With r2SCAN+SOC, we obtain for CuPt-type In0.5Al0.5P (remark: doubtful: it includes the strain energy of another functional's geometry) a formation energy of -0.5 eV atom⁻¹.
With PBE, we obtain for W5HfN6(10-10) surface (space group P-31m, trigonal) (4.3 Å film) a WF of 4.4 eV.
With PET-OMat-S (machine-learned potential), we obtain for a Va_P (q = 0) center (next to 3 Nb and 3 Ta) in Nb2TaP3 (space group P-6m2, hexagonal) (24-atom cell, from the pure elements) a formation enthalpy of 4.3 eV.
With LDA, we obtain for Ga4AgCuLi2S8 (space group Amm2, orthorhombic) a m_e* of 0.20 m_e.
Calculations on a 2D form of 4H-SnS2 (4 layers) with HSE06@PBE yield a calculated band gap of 2.0 eV. Experimentally, bulk SnS2 (4-layer polytype, P63mc) has a band gap of 2.22 eV (optical absorption).
With GFN1-xTB (tight binding), we obtain for WNbS3Se (space group P3m1, trigonal) an electronic DOS in a window of about ±0.4 eV centered on the Fermi energy of 0.534 states/eV per atom.
With SevenNet-l3i5 (machine-learned potential), we obtain for SnCa9Ge2O3 (space group P-3m1, trigonal) a formation energy of -1.6 eV atom⁻¹.
With HSE06@PBE, we obtain for a H_O center (4-fold site) in NbYO4 (space group P2/c, monoclinic) (1 in 16) a calculated largest E_g near the Fermi energy of 4.006 eV, a calculated E_gap (HOMO-LUMO) of 1.046 eV, a net spin magnetization integrated over the cell of 1 μ_B and a max. atomic spin moment m_s of 0.419 μ_B. In experiments on undoped NbYO4 (C2/c), the band gap is 4.1 eV.
Calculations on Bi2Cl5F (space group I4/mmm, tetragonal) with PBEsol yield a m_e* of 0.16 m_e.
With PBE+D3(BJ), we obtain for a 2D form of ordered WS1.5Se0.5 (space group P2/m, monoclinic) (2 layers) an EA of 4.1 eV.
With r²SCAN, we obtain for the (11-20) surface of BaAgBi (space group P63/mmc) (7.4 Å film) an EA of 3.6 eV.
With PBE, we obtain for Ga3PAsSb(010) surface (space group Cm, monoclinic) (4.1 Å film) an average nearest-neighbor distance of 2.402 angstrom, a slab thickness between the outermost nuclei of 3.105 angstrom and a shortest interatomic contact of 2.318 angstrom.
With PBE0@PBE, we obtain for a neutral O vacancy (site 1 of 3) in As2O5 (space group Fdd2) (28-atom cell) a calculated largest E_g near the Fermi energy of 4.905 eV and a calculated E_gap (HOMO-LUMO) of 4.905 eV.
Calculations on a Va_S (q = 0) center (site 1 of 2) in Zn6S2Se3Te (space group P3m1, trigonal) (36-atom cell) with PBE (remark: doubtful) yield a calculated largest E_g near the Fermi energy of 0.406 eV.
With r²SCAN, we obtain for MgZn4O5 (space group R3m) a calculated largest E_g near the Fermi energy of 1.452 eV and a calculated E_gap (HOMO-LUMO) of 1.452 eV. As measured, Zn0.8Mg0.2O (alloy, wurtzite, P63mc) has an optical gap of 3.75 eV (film, 300 K, nominal composition, Mg fraction 0.1725 by EDX, Tauc plot of absorption).
Calculations on InGaO3(0001) surface (space group R-3, rhombohedral) (9.4 Å film) with PBE (remark: doubtful: it includes the strain energy of another functional's geometry) yield a surface energy σ of 1.1 J m-2.